First-principles data

AlPt2CaGe (P4/nmm, No. 129), Pb_Al, x_Pb = 25% by r2SCAN -> lattice constant a 4.241 Å, lattice constant c 10.68 Å, mean distance from the doped site to its 4 nearest neighbours 2.725 Å, change in volume per atom 3.377 %
Mn2Cr3V3 (Pmmm, No. 47), Co_Cr (next to 2 Cr and 6 V), 1 out of 12 by r2SCAN (remark: doubtful: the cells may be in different spin or electronic states, so their differences needn't come from the stated change) -> lattice constant a 4.164 Å, lattice constant b 4.182 Å, lattice constant c 5.929 Å, mean distance from the doped site to its 8 nearest neighbours 2.540 Å, change in volume per atom 10.54 %
CeSeH (P63/mmc), I substituting for Se, 1 in 8 by PBEsol -> lattice constant a 3.976 Å, lattice constant c 7.899 Å, mean distance from the doped site to its 12 nearest neighbours 3.068 Å, change in volume per atom 2.967 %
Hf2S3Te (C2/m) by HSE06+D3 -> lattice constant a 25.73 Å, lattice constant b 3.704 Å, lattice constant c 6.376 Å, density 6.482 g/cm³, mean distance to the nearest neighbour 2.582 Å, β of the conventional cell 101.6 °
CuSc4Mg3 (P4/mmm, No. 123), Li_Mg (13-fold site), 1 out of 12 by r2SCAN -> lattice constant a 3.272 Å, lattice constant c 16.28 Å, mean distance from the doped site to its 13 nearest neighbours 3.255 Å, change in volume per atom -0.392 %
GaIn3Zn4Ca2 (P-4m2, No. 115) by r2SCAN -> lattice constant a 4.236 Å, lattice constant c 11.99 Å
1T-hafnium diselenide (P-3m1, No. 164), La_Hf, 1 out of 9 by r²SCAN+D3(BJ) -> lattice constant a 3.834 Å, lattice constant c 6.091 Å, mean distance from the doped site to its 6 nearest neighbours 2.919 Å, change in volume per atom 2.457 %
orthorhombic PtSi (Pnma) by r2SCAN -> lattice constant a 5.612 Å, lattice constant b 3.613 Å, lattice constant c 5.948 Å [experimental value: a = 5.61, b = 3.6, c = 5.95 Å (powder, X-ray diffraction, on the paper's own axes)]